Calculated properties

tetragonal V2PtAuNi8 [P-4m2]; DFT-PBEsol; DOS within ~0.4 eV of EF: 1.043 states/eV per atom
tetragonal Ir3CuAl4 [I4/mmm], ordered I4/mmm structure with 42% unlike-atom pairs; WC (remark: doubtful: it includes the strain energy of another functional's geometry); ΔE vs. P4/mmm order: 6.767 meV per atom
BeCuGaSe3 [Cc], -1% biaxial strain in the (001) plane; GLLB-SC (remark: doubtful); harmonic average of the effective mass of holes over crystal directions: 0.374 mₑ
orthorhombic RhSn2 [Cmce], ε_[100] = -2%, uniaxial; OFR2 (remark: doubtful: the average over energy may be far from the value at the Fermi level itself, and can even change the other way); DOS within ~0.4 eV of EF: 0.391 states/eV per atom
RhPdAs [P4/nmm], +1.6% uniaxial strain along [100]; DFT (LDA); DOS within ~0.2 eV of EF: 0.144 states/eV per atom; ΔE vs. the undeformed cell: 1.732 meV per atom; uniaxial stress (+ tensile, − compressive): 2.387 GPa
triclinic NO2 [P-1], pressurized to 6 GPa; r²SCAN+D3(BJ); V/N: 10.1 Å³/atom; vs experiment: NO2 (P21/c) at ambient pressure: volume 13.54 Å³/atom (228 K, diffraction)
orthorhombic MnGeO2 [Cmc21], -1% equibiaxial strain in (010); r²SCAN+rVV10; net magnetic moment μ: 0.00 Bohr magnetons per atom
orthorhombic Mn2Au5Si [Pbam]; MS0; DOS within ~0.4 eV of EF: 0.376 states/eV per atom; spin polarisation in the vicinity of the Fermi level: -23.85 %; largest local magnetic moment (spin contribution): 4.284 Bohr magnetons
cubic LiVIrAl [F-43m]; HISS; V/N: 12.9 Å³/atom
beta-SnS [Cmcm]; rVV10; formation enthalpy: -0.60 eV atom⁻¹; vs experiment: SnS (Pnma): formation enthalpy -100 kJ/mol, or -0.518 eV/atom (298 K)
rhombohedral LiTi2C [R-3m]; PET-OMat-S (machine-learned potential); elastic modulus C44: 10.87 GPa; VRH Poisson's ratio: 0.265
triclinic C2ClNO [P-1]; r²SCAN+D3(BJ); conduction-band effective mass: 3.19 mₑ
monoclinic C7H5As [Pc]; HSE06+D3; V/N: 13.0 Å³/atom
C15 Laves phase TaV2; DFT-PBEsol; VRH Poisson's ratio: 0.411; polycrystalline longitudinal sound velocity: 4.985 km/s; transverse elastic wave velocity in the polycrystal: 1.939 km/s; Debye temperature ΘD from the average sound velocity: 267.7 K; vs experiment: Poisson's ratio 0.375 (300 K, resonant ultrasound spectroscopy), Debye temperature 295 K (polycrystal, from elastic constants, resonant ultrasound spectroscopy)
NiAs-type PtBi [P63/mmc]; r²SCAN+SOC; V/N: 23.0 Å³/atom; vs experiment: volume 22.13 Å³/atom (diffraction)
monoclinic AuAlSnSe4 [C2], I-4 site ordering; DFT-PBEsol; lattice parameter a: 8.020 Å; b: 11.16 Å; c: 5.674 Å; mass per unit volume: 6.088 g cm⁻³; average nearest-neighbor distance ⟨dNN⟩: 2.460 Å